Simulation summary

Crystal, Symmetry, System, observed, Functional, Result
cobalt dioxide (CoO2), -, two-dimensional crystal, -, LDA+U, net spin moment 0.33 μB/atom
tin(IV) sulfide (SnS2), -, two-dimensional crystal, -, DFT-LDA, EA 5.54 eV
PtNiSiGe, P21, (2+2) SL, -, DFT (PBE), density of states N(E) averaged over approximately EF ± 0.4 eV 0.313 states/eV per atom
rock-salt lithium bromide, Fm-3m, -, volume 20.81 Å³/atom (diffraction), revPBE+D3(BJ), average volume per atom 19.2 A^3/atom